| Crystal | Symmetry | Case | Method | Remark | Result | measured |
|---|---|---|---|---|---|---|
| CaZn2Si2 | I4/mmm | (100) surface, 8.3 Å film | PET-MAD-S 1.6 (machine-learned potential) | - | specific surface energy 0.95 J m-2 | - |
| HfTiInAl | I4/mmm | - | HSE06 | - | cell volume per atom 18.8 Å³ per atom | - |
| Ba2Pt3CuGe4 | P-4m2 | neutral Ge-on-Pt antisite defect (Ge(Pt)) (5-fold site), 30-atom cell | HSE06 | - | density of states within about 0.4 eV of the Fermi energy 0.388 states/eV per atom | - |
| (110)-oriented Ge4C surface | C2/m | 3.6 Å film | HSE06 | doubtful | CBM depth below vacuum 4.50 eV | - |
| (110)-oriented Pt2Pd3Cu surface | P4/mmm | 7.8 Å film | r²SCAN+SOC | - | work function φ 5.18 eV | - |
| Ba2NiSi3 | P-62m | Sb-on-Si substitution (Sb(Si)) (site 1 of 2), 1 in 18 | r²SCAN | - | substitutional energy -0.18 eV | - |
| Zn6Se5Te | Cm | neutral Zn monovacancy (V(Zn)) (site 5 of 6), 36-atom cell | r²SCAN | - | avg. 1NN radial relaxation around the defect (+ outward, − inward) -0.061 Å; largest displacement magnitude among host-lattice atoms 0.119 Å | - |
| Ti3MoAl2 | P-3m1 | (11-20) surface, 8.9 Å film | HSE06 | - | computed Eg 0.00 eV | - |
| K2NaGaAs2 | - | (010)-oriented film, about 7 Å thick, with Cs for the outermost K | HISS | - | computed minimum direct band gap 1.070 eV | - |
| (100)-oriented NiBi4 surface | P4/nbm | 9.7 Å film | LDA | doubtful: it includes the strain energy of another functional's geometry | specific surface energy 0.64 J m-2 | - |
| In4Sb3Se | I-42m | neutral In-on-Sb antisite defect (In(Sb)) (site 1 of 2), 32-atom cell, from the pure elements | SevenNet-0 (machine-learned potential) | - | formation energy 0.74 eV | - |
| In7AlP4As4 | Cmm2 | - | r²SCAN | - | lattice parameter a 8.399 Å; lattice parameter b 8.421 Å; lattice constant c 11.91 Å | - |
| Ca4AuSnN2 | Amm2 | - | PBEsol | - | lowest zone-center optical phonon frequency (negative if imaginary) 55.73 cm^-1 | - |
| U3Si | I4/mcm | (101) surface, 9.7 Å film | HSE06 | - | computed Eg 0.00 eV | bulk U3Si (I4/mcm): band gap = 0 eV (metallic, no gap) |
| LaCoIn5 | P4/mmm | - | PBEsol+DMFT | - | largest long-lived d-shell local moment in the paramagnetic state 0.165 Bohr magnetons; maximum equal-time d-shell moment 1.414 Bohr magnetons | - |
| Pd2Ag7 | P-62m | neutral Pd vacancy, 27-atom cell | PBEsol | - | density of states within about 0.4 eV of the Fermi energy 0.293 states/eV per atom | - |
| NiSn | P63/mmc | - | r²SCAN | - | cell volume per atom 17.0 Å³ per atom | volume = 18.18 Å³/atom (diffraction) |
| Y5CN4 | R-3m | - | HISS | - | density of states within about 0.2 eV of the Fermi energy 0.158 states/eV per atom | - |
| (001)-oriented YNi4As2 surface | P42/mnm | 9.3 Å film | MACE-MPA-0 (machine-learned potential) | - | specific surface energy 1.46 J m-2 | - |
| Ti2As | P31m | neutral Ti monovacancy (V(Ti)) (12-fold site), 54-atom cell | HSE06 | - | density of states within about 0.4 eV of the Fermi energy 0.504 states/eV per atom | - |
| KAg3CdC6N6 | P312 | neutral N vacancy, 34-atom cell, from the pure elements | LDA | doubtful: it includes the strain energy of another functional's geometry | formation energy 6.07 eV | - |
| MnPd5Ga | P4/mmm | - | r²SCAN | - | total magnetic moment per cell 17.53 Bohr magnetons; highest spin magnetic moment among all atomic sites 4.284 Bohr magnetons | - |
| Zr8Pd5Pt3Sn2Ge2Si4 | Cm | - | r²SCAN0 | - | energy of mixing ΔE_mix (reference states: Zr4Pt4SnGeSi2 and Zr4Pd4SnGeSi2, both in space group Pm) -0.865 meV atom⁻¹ | - |
| Hf2Zr2Ti3N7 | R3m | O substituting for N (site 2 of 7), 14.3% O | rev-vdW-DF2 | - | density of states within about 0.4 eV of the Fermi energy 0.397 states/eV per atom | - |